{"compound": "CdGeCO", "space_group": "P3m1", "system": "on the lattice of SnGeCO", "method": "r²SCAN+rVV10", "density of states within about 0.2 eV of the Fermi level [states/eV per atom]": 0.493, "mean Fermi velocity [10⁵ m/s]": 3.921}
{"compound": "Pb2HfTiO6", "space_group": "P4/mmm", "system": "at a pressure of 3 GPa", "method": "r2SCAN meta-GGA", "volume [Å³ per atom]": 13.0}
{"compound": "InGaO3", "space_group": "R3c", "system": "ordered R3 structure with 100% unlike-atom pairs", "experimental value": "InGaO3 (P63/mmc): volume = 11.42 Å³/atom (diffraction)", "method": "DFT (PBE)", "volume [Å³ per atom]": 11.5}
{"compound": "Mg3SSeTe", "space_group": "Imm2", "method": "PET-OMat-S (machine-learned potential)", "volume [Å³ per atom]": 27.9}
{"compound": "Cu2GaAlSe4", "space_group": "I-4", "method": "DFT-LDA", "remark": "doubtful: it includes the strain energy of another functional's geometry", "energy of formation [eV per atom]": -0.52}
{"compound": "Ti2AlCu", "space_group": "P4mm", "method": "EAM (force field)", "bulk modulus [GPa]": 67}
{"compound": "LiAgCl2", "space_group": "P4/mmm", "method": "DFT (PBEsol)", "density [g/cm³]": 4.045, "mean distance to the nearest neighbour [Å]": 2.670, "lattice constant a [Å]": 3.777, "lattice constant c [Å]": 5.345, "mean distance from the Li site to its 6 nearest neighbours [Å]": 2.671}
{"compound": "Li2NiZrO4", "space_group": "C2/m", "system": "uniaxially strained by -1.6% along [010]", "method": "DFT (PBE)", "lattice constant a [Å]": 10.07, "lattice constant b [Å]": 3.089, "lattice constant c [Å]": 5.200, "density [g/cm³]": 4.739, "mean distance to the nearest neighbour [Å]": 2.063, "shortest distance from Ni to its first shell of neighbours [Å]": 2.120}
{"compound": "LuN2", "space_group": "Fm-3m", "method": "DFT (PBEsol)", "volume [Å³ per atom]": 12.4}
{"compound": "SnSi3C2Ge2", "space_group": "Pm", "system": "at a pressure of 20 GPa", "method": "DFT (PBEsol)", "volume [Å³ per atom]": 13.4}
{"compound": "MnFeNi6", "space_group": "P4/mmm", "method": "SevenNet-l3i5 (machine-learned potential)", "energy of formation [eV per atom]": -0.09}
{"compound": "MgCdZn2S4", "space_group": "P3m1", "system": "uniaxially strained by -2% along [0001]", "method": "PET-OMAD-S (machine-learned potential)", "volume [Å³ per atom]": 21.2}